Computed values

Ag$_2$Ga$_2$S$_3$Se (P1) | DFT (PBEsol) | maximum first-shell Ga–neighbour separation r$_{max}$ 2.564 Å
Ge$_4$SSnTe$_4$ (R3m), +1.5% [11$\bar{2}$0] uniaxial strain | MS2 | electron band mass 0.25 m0
rutile hafnium(IV) oxide, biaxially strained by -1% in the (001) plane | DFT (PBE) | ΔE vs. the undeformed cell 3.147 meV atom⁻¹ | average of the two in-plane principal stresses (tension taken as positive) -3.734 GPa
potassium tetrafluorocuprate(II) (Fmmm) | DFT (LDA) (remark: not the ground state) | formation energy per atom -2.59 eV atom⁻¹
FeNi$_2$O$_6$P (R3) | DFT (PBE) (remark: doubtful) | c lattice constant 13.67 Å
HfN$_3$TiZr (Imm2), biaxially strained by +1.5% in the (001) plane | PET-MAD-S 1.6 (machine-learned potential) | ΔE vs. the undeformed cell 6.711 meV atom⁻¹ | average of the two in-plane principal stresses (tension taken as positive) 6.309 GPa
aluminium orthovanadate (I4$_1$/a) | RPBE | harmonic mean of the directional hole effective masses 1.500 m0
cubic zirconium(IV) oxide (Fm$\bar{3}$m) | SevenNet-l3i5 (machine-learned potential) | total energy with respect to the P21/c structure 69.89 meV atom⁻¹
Ge$_2$O$_6$Ti (C2) | LDA+U | calculated electronic band gap 4.05 eV
tetragonal perovskite strontium zirconium trioxide | DFT (PBE) | formation energy per atom -3.31 eV atom⁻¹ [observed: SrZrO3 (Pnma): formation enthalpy -1767.3 kJ/mol (298 K)]
GaHSnSr (P3m1) | DFT (PBE) | calculated electronic band gap 0.38 eV
As$_2$Ga$_3$Sb (I$\bar{4}$m2) | DFT (PBE) | bulk modulus B 56 GPa
zinc metaphosphate (C2/c) | DFT (LDA) | calculated electronic band gap 4.94 eV
GeO$_8$Sn$_2$Ti (Cmm2) | DFT (r2SCAN) | harmonic mean of the directional hole effective masses 1.547 m0
B$_4$HfNb (P6/mmm) | PET-OMAD-S (machine-learned potential) | Hill-averaged shear modulus G$_H$ 197.0 GPa | aggregate Young's modulus Y (VRH) 464.5 GPa | single-crystal elastic constant C11 538.0 GPa | single-crystal elastic constant C12 70.41 GPa | single-crystal elastic constant C13 158.9 GPa | single-crystal elastic constant C33 336.9 GPa [observed: Nb0.5Hf0.5B2 (alloy, P6/mmm): Young's modulus 586 GPa (97.4% dense, micro-indentation at 3 N)]
InGa5P6 (Cm), +3.6% shear strain between [100] and [001] | GFN1-xTB (tight binding) | ΔE vs. the undeformed cell 2.888 meV atom⁻¹ | shear component of the stress tensor 1.121 GPa
Mo4AlS8 (F-43m), +1.5% biaxial strain in the (001) plane, other dimensions held | MACE-MPA-0 (machine-learned potential) | ΔE vs. the undeformed cell 5.657 meV atom⁻¹ | average of the two in-plane principal stresses (tension taken as positive) 3.205 GPa
HfSe$_4$V (P2/m), +1.5% equibiaxial strain in (100), other strain components zero | PBE+D3(BJ) | mean NN distance 2.560 Å | shortest bond length from Hf to its first coordination sphere 2.643 Å | maximum first-shell Hf–neighbour separation r$_{max}$ 2.649 Å
gallium monoarsenide (P6$_3$/mmc) | PET-MAD-S 1.6 (machine-learned potential) | cell volume per atom 19.2 Å³ per atom [observed: GaAs (F-43m): volume 22.59 Å³/atom (diffraction)]
CuGaSi (P4/nmm) | PET-MAD-S 1.6 (machine-learned potential) | formation energy per atom 0.12 eV atom⁻¹
CoNiRh (P3m1) | DFT (PBEsol) (remark: doubtful) | cell volume per atom 11.7 Å³ per atom
SiSn (I-4m2) | DFT (PBE) | cell volume per atom 22.0 Å³ per atom
C40 niobium disilicide | DFT (PBE) | cell volume per atom 14.8 Å³ per atom [observed: volume 14.60 Å³/atom (diffraction)]
O$_6$ScSrTaZn (F$\bar{4}$3m) | MACE-MPA-0 (machine-learned potential) (remark: without LO-TO splitting) | highest Γ-point phonon frequency 859 1/cm
W3VS5Se3 (P3m1) | PBE+D3(BJ) | density of electronic states g(E) within roughly 0.4 eV on either side of the Fermi level 0.155 states/eV per atom | near-E$_F$ spin polarization -20.73 % | largest local magnetic moment (spin contribution) 0.720 μ_B
LiBO2 (P21/c), -2.25% uniaxial strain along [001] | DFT (PBEsol) | maximum first-shell Li–neighbour separation r$_{max}$ 1.980 Å | mean ε$_{trans}$ 0.069 %
NaCl-type cadmium(II) selenide, +1.2% [111] uniaxial strain | PW91 | average Fermi velocity 4.171 10⁵ m/s | ΔE vs. the undeformed cell 0.693 meV atom⁻¹ | σ (uniaxial, tension positive) 0.808 GPa
zinc chromite (I4$_1$/amd), biaxially strained by +2.25% in the (001) plane | DFT (PBE) | largest local magnetic moment (spin contribution) 2.523 μ_B
NaCrTe2 (R-3m) | SevenNet-0 (machine-learned potential) | frequency of the lowest Γ-point optical mode (negative values denote imaginary frequencies) 84.39 1/cm
CSi$_3$ (R3m) | GFN1-xTB (tight binding) | cell volume per atom 16.3 Å³ per atom
AlGaHgO$_4$ (R3m), +3% [11$\bar{2}$0]/[0001] shear strain | DFT (LDA) (remark: doubtful: the cells may differ in a second way, such as a distortion that only some of them made, so their differences needn't come from the stated change) | calculated smallest valence-to-conduction band gap at the same k-point 0.850 eV
YFe3 (R-3m), +1.5% uniaxial strain along [0001] | DFT (PBEsol) | magnetic moment per atom 1.21 μB per atom [observed: unstrained YFe3 (R-3m): saturation moment per atom 1.31 μB]